Computed values

Ta2SrH6 (#227); r²SCAN; V/N: 10.0 Å3/atom
SnPdNi2O5 (#6); r²SCAN+U+rVV10; V/N: 10.8 Å3/atom
SnBiCl5 (#176); r²SCAN+rVV10; V/N: 26.6 Å3/atom
ThFeC (P42/mmc); PBEsol; V/N: 16.4 Å3/atom
Cd2HgPt3 (#63), spin-unpolarized; r²SCAN; V/N: 17.5 Å3/atom
MnSb2Se5 (#1); r²SCAN+rVV10; V/N: 25.7 Å3/atom
In2SbSe5 (#12); r²SCAN; V/N: 26.9 Å3/atom
IrS2 (#62); r²SCAN+rVV10; V/N: 16.6 Å3/atom; vs lab value: volume = 16.54 Å³/atom (diffraction)
In4B (#12); r²SCAN; V/N: 23.0 Å3/atom
La6O10 (#12); r²SCAN; V/N: 16.3 Å3/atom
Al6Ge (#38); r²SCAN; V/N: 17.2 Å3/atom
KVO(PO4) (P4/n); r²SCAN+U; V/N: 15.3 Å3/atom; vs lab value: KVO(PO4) (Pna21): volume = 13.35 Å³/atom (diffraction)
Mg7B (#164); r²SCAN; V/N: 20.0 Å3/atom
InCuBiSe4 (#164); r²SCAN+rVV10; V/N: 26.7 Å3/atom
FeMnN2 (#122); r²SCAN; V/N: 10.8 Å3/atom
Sn3Ba3N4 (#14); r²SCAN; V/N: 25.7 Å3/atom
Sr2Mg3O5 (Cmcm); r²SCAN; V/N: 12.8 Å3/atom
BaNi2Cu2Au2ZnSn2 (Imm2); r²SCAN; V/N: 19.0 Å3/atom
VSc2Te5 (#12); r²SCAN+rVV10; V/N: 28.7 Å3/atom
Ti2PtO6 (#10); r²SCAN; V/N: 10.5 Å3/atom
WRuO4N (#2); r²SCAN+rVV10; V/N: 11.0 Å3/atom
PdC (#2); r²SCAN+rVV10; V/N: 11.9 Å3/atom
MoO2 (#225); r²SCAN+U; V/N: 10.0 Å3/atom; vs lab value: MoO2 (P21/c): volume = 10.83 Å³/atom (diffraction)
BeFeY (#62), spin-unpolarized; r²SCAN; V/N: 15.5 Å3/atom
Co4ThLaB4 (#65); r²SCAN; V/N: 12.8 Å3/atom
Hg3BiSeS3Br (#198); r²SCAN+rVV10; V/N: 29.2 Å3/atom
GaPd (#221); r²SCAN; V/N: 14.6 Å3/atom; vs lab value: GaPd (P213): volume = 14.68 Å³/atom (295 K, diffraction)
PtCaH6 (#186); r²SCAN; V/N: 11.3 Å3/atom
Ta5C3 (R-3m); r²SCAN; V/N: 13.1 Å3/atom
Ti2Mn2GaC3 (P63/mmc); r²SCAN; V/N: 10.8 Å3/atom
ordered Cd0.75Zn0.25Te (#215); r²SCAN+rVV10; V/N: 32.9 Å3/atom
NiZn3S5 (#31); r²SCAN+rVV10; V/N: 18.0 Å3/atom